When Y3Ag2Ir (#164) is calculated with PET-OMAD-S (machine-learned potential), the volume is 21 Å^3/atom.

When Al2BP3 (#156) (-1.6% biaxial strain in the (0001) plane) is calculated with PET-OMat-S (machine-learned potential), the volume is 17 Å^3/atom.

We ran PBE on silver (#225) (+0.75% biaxial strain in the (001) plane) and found that its volume is 18 Å^3/atom. In the lab, unstrained Ag (Fm-3m) shows a volume of 17.06 Å³/atom (diffraction).

We ran PBEsol on Ti2HfC3 (#139) and found that its volume is 11 Å^3/atom.

We ran PBEsol on ordered In0.5Al0.5P (#156) and found that its volume is 23 Å^3/atom.

We ran BLYP on LiIrIn2 (#225) and found that its volume is 19 Å^3/atom. Experiment gives LiIrIn2 (Fm-3m) a volume of 16.88 Å³/atom (diffraction).

We ran r2SCAN on AlBPSb (#156) (at 12 GPa) and found that its volume is 18 Å^3/atom.

We ran RPBE on MgPbSe2 (P4/mmm) and found that its volume is 27 Å^3/atom.